formula  symmetry  case  method  remark  result  experimental value
In2CS  #156  -  HSE  -  computed energy band gap 0.26 eV  -
SnGe7Se5Te3  #6  biaxially strained by +3% in the (001) plane  rev-vdW-DF2  -  mean atomic volume 27.0 Å3/atom  -
ZrTi6N7  #12  biaxially strained by -1.6% in the (001) plane  GGA-PBEsol  -  mean atomic volume 9.5 Å3/atom  -
Ge2SSe  Pmn21  +2.4% biaxial strain in the (010) plane  HSE06@PBE  -  computed energy band gap 1.73 eV  unstrained Ge2SSe (alloy, Pnma): band gap = 1.38 eV (polarised absorption and photoreflectance)
InTlAlAs3  Cm  -  PW91  doubtful: it includes the strain energy of another functional's geometry  E_form -0.20 eV per atom  -
Sr2TiSnO6  I4/m  -1.6% uniaxial strain along [001]  GGA-PBEsol  -  strain energy per atom 2.748 meV per atom; uniaxial normal stress (compression negative) -4.315 GPa  -
ThCo2H2  #191  -  r²SCAN  -  lowest Γ-point phonon frequency excluding acoustic modes (imaginary reported as negative) 127.2 cm^-1  -
InAlPSb  R3m  -  GGA-PBEsol  -  mean atomic volume 27.0 Å3/atom  -
SnPtS4  #164  biaxially strained by +0.75% in the (0001) plane  mBJ  -  computed smallest direct gap 1.718 eV  -
diaspore (HAlO2)  Pnma  -  GGA-PBEsol  -  effective mass of electrons 0.39 mₑ  -
Sn2GeSi5  #8  +2.4% strain along [001], no Poisson relaxation  GGA-PBEsol  -  computed energy band gap 0.00 eV  -
NbMoS4  #10  -  PBE+D3(BJ)  -  E_form -0.93 eV per atom  -
Pb2SiC  #25  -  r²SCAN  -  density of electronic states g(E) within roughly 0.2 eV on either side of the Fermi level 0.303 states/eV per atom; mean Fermi velocity ⟨vF⟩ 8.643 10⁵ m/s  -
Al6P5As  #21  -  GFN1-xTB (tight binding)  -  lowest Γ-point phonon frequency excluding acoustic modes (imaginary reported as negative) 93.85 cm^-1  -
TiO2  Pnma  -  Buckingham (force field)  -  mean atomic volume 17.1 Å3/atom  TiO2 (P42/mnm): volume = 10.39 Å³/atom (300 K, diffraction)
indium oxybromide  #59  +3% strain applied along the [010] axis  PET-OMat-S+D3(BJ) (machine-learned potential)  -  strain energy per atom 4.718 meV per atom; uniaxial normal stress (compression negative) 2.285 GPa  -